Simulation summary

According to SevenNet-l3i5 (machine-learned potential), ordered Hg<sub>0.5</sub>Zn<sub>0.5</sub>Se in P3m1 (uniaxially strained by -1% along [0001]) (remark: without LO-TO splitting) has a highest optical phonon frequency at Γ of 190 1/cm.
According to r2SCAN, RhCu in Cmmm (at 12 GPa) has an average volume per atom of 12.4 Å³ per atom.
At the HSE06+D3(BJ)-ATM level, VO2 in P21/c shows a largest single-site spin moment (m<sub>max</sub>) of 0.842 μ_B.
At the GFN1-xTB (tight binding) level, PbSi<sub>3</sub>C<sub>4</sub> in P3m1 (uniaxially strained by +1.5% along [11-20], zero transverse strain) (remark: without LO-TO splitting) shows a highest optical phonon frequency at Γ of 846 1/cm.
At the PBE0 level, PbZnSSe in P-6m2 (in the SnZnSSe lattice) shows a theoretical minimum direct energy gap of 1.959 eV.
At the PBEsol level, Ba<sub>2</sub>FeNbO<sub>6</sub> (BFN) in P4/mmm (remark: not the ground state) shows an average volume per atom of 13.1 Å³ per atom.
At the MACE-MPA-0 (machine-learned potential) level, L10 PtFe in P4/mmm (remark: not the ground state) shows an average volume per atom of 14.1 Å³ per atom. Experiment gives PtFe (P4/mmm) a volume of 13.70 Å³/atom (diffraction).
According to PBEsol, Ge<sub>2</sub>Si in I4/mmm has an average volume per atom of 18.2 Å³ per atom.
According to PBEsol, EuIn<sub>2</sub>Al<sub>2</sub> in Imm2 has an enthalpy of formation of -0.25 eV/atom.
At the PET-OMAD-S (machine-learned potential) level, GeSi<sub>5</sub>C<sub>5</sub>Sn in R3 ((0001) in-plane biaxial strain of +2%) shows an E<sub>strain</sub> of 13.15 meV/atom and a mean biaxial stress (tension positive) of 8.111 GPa.
At the PBE+D3(BJ) level, Li<sub>2</sub>Cl<sub>3</sub> in R-3c (remark: doubtful: it includes the strain energy of another functional's geometry) shows an enthalpy of formation of -1.42 eV/atom.
According to LDA, Zr<sub>2</sub>CN in P4/mmm (P4/mmm-type order, 67% pairs of dissimilar atoms) (remark: doubtful: it includes the strain energy of another functional's geometry) has an energy relative to the ordered P4mm structure of -13.74 meV/atom.
At the optB88-vdW level, PbO in Fm-3m shows an average volume per atom of 18.4 Å³ per atom. Measurements on PbO (P4/nmm) find a volume of 19.84 Å³/atom (diffraction).
At the PET-OMAD-S (machine-learned potential) level, ordered Ta<sub>0.5</sub>Nb<sub>0.5</sub>N in P2/m shows an enthalpy of formation of -1.15 eV/atom.
At the GW (G0W0 from PBE) level, 4H-carborundum ((11-20) in-plane biaxial strain of +1.6%) shows a theoretical minimum direct energy gap of 4.108 eV. Experiment gives unstrained SiC (cubic, F-43m) a smallest direct gap of 6.0 eV (300 K).
According to PBEsol, Cr<sub>2</sub>SbTe in P-6m2 ((0001) in-plane biaxial strain of -2.4%) has a N(E) within ~0.2 eV of E<sub>F</sub> of 0.612 states/eV per atom, an average v<sub>F</sub> of 3.890 10⁵ m/s, a spin polarisation in the vicinity of the Fermi level of 29.06 %, a largest single-site spin moment (m<sub>max</sub>) of 2.890 μ_B, an E<sub>strain</sub> of 10.84 meV/atom and a mean biaxial stress (tension positive) of -3.596 GPa.